body-centered cubic Li, -2.25% equibiaxial strain in (111), other strain components zero | PBEsol | mean density of states in a window of roughly ±0.2 eV centred on EF 0.477 states/eV per atom | average band velocity magnitude at EF 8.316 10⁵ m/s | direction-averaged Drude plasma frequency 6.818 eV | basal-plane Drude plasma energy ħω_p 6.850 eV | Drude plasma energy ħω_p along the c axis 6.755 eV | product of resistivity and electron mean free path, averaged over directions 9.131 10⁻¹⁶ Ω m² [experiment: unstrained Li (Im-3m): plasma energy = 6.4 eV (Drude fit to optical data), plasma energy = 6.4 eV (by fitting optical data)]
tetragonal NbSiAs (space group P4/nmm, No. 129), -1% biaxial strain parallel to (001) | r²SCAN | mean density of states in a window of roughly ±0.2 eV centred on EF 0.193 states/eV per atom | direction-averaged Drude plasma frequency 2.033 eV | basal-plane Drude plasma energy ħω_p 2.179 eV | Drude plasma energy ħω_p along the c axis 1.705 eV | product of resistivity and electron mean free path, averaged over directions 54.70 10⁻¹⁶ Ω m² | ρλ perpendicular to the c-axis 46.95 10⁻¹⁶ Ω m²
hexagonal close-packed Re, P = 6 GPa | LDA (VWN) | mean density of states in a window of roughly ±0.2 eV centred on EF 0.840 states/eV per atom | average band velocity magnitude at EF 5.700 10⁵ m/s
hexagonal VNbN2 (space group P-6m2, No. 187) | PBE | mean density of states in a window of roughly ±0.2 eV centred on EF 0.300 states/eV per atom | average band velocity magnitude at EF 3.270 10⁵ m/s